Ir8Ni3 in C2/m, (001) surface, 9.3 Å film by PBEsol → workfunction 4.76 eV
Ta2CS2, sheet by N12 → electronic density of states near the Fermi level (within about 0.4 eV) 0.274 states/eV per atom
Hg2Zn8S2Te5Se3 in C2 by PET-MAD-S 1.6 (machine-learned potential) → volume per atom 26.1 A^3/atom
HgZn2S3(110) surface in P2_1, 3.8 Å slab by HSE06 → specific surface energy 0.23 J/m2
ZnSiO3 (zinc metasilicate) in Amm2 by rigid-ion Morse (force field) → volume per atom 12.7 A^3/atom; vs expt.: ZnSiO3 (C2/c): volume = 11.05 Å³/atom (diffraction)
Si4C3Ge in Pmn2_1, B on the C site (site 1 of 3), on 1 of 12 sublattice sites by PBEsol → electronic density of states near the Fermi level (within about 0.4 eV) 0.110 states/eV per atom
TaNb3Mo4 in P2/m by PBEsol → formation enthalpy -0.09 eV atom⁻¹
Ta2Pt4Ni3(001) surface in C2/m, 15.1 Å slab by PET-OMat-S (machine-learned potential) → specific surface energy 2.20 J/m2
Cd8S3Se3Te2 in Pm by r2SCANh → calculated maximum bandgap in the neighbourhood of the Fermi energy 1.375 eV, calculated energy separation between the highest filled and lowest empty states 1.375 eV
Pt3ZrTeSe7 in P3m1, neutral Zr self-interstitial, supercell size: 36 atoms by rVV10 → electronic density of states near the Fermi level (within about 0.4 eV) 0.426 states/eV per atom
TiGeO4 in I4_1md, neutral Ti vacancy, relative to the pure elements, supercell of 48 atoms by WC (remark: doubtful: it includes the strain energy of another functional's geometry) → defect formation energy 15.24 eV
Zr2O(001) surface in P4_2/mnm, 4.9 Å slab by HSE12s → electronic density of states near the Fermi level (within about 0.2 eV) 0.554 states/eV per atom
B2PAs in I-42d by HSE06 → calculated bandgap 1.86 eV
CaCu4In in F-43m, neutral Ca vacancy, supercell size: 24 atoms by r2SCAN → electronic density of states near the Fermi level (within about 0.4 eV) 0.462 states/eV per atom
NbV3Mo2Al2 in C2 by PET-OMAD-S (machine-learned potential) → vt (polycrystal) 3.216 km s⁻¹, Debye temperature ΘD from the average sound velocity 440.1 K
Sc2CuGa2 in C2/m by r2SCAN → separation of the closest pair of atoms 2.389 Å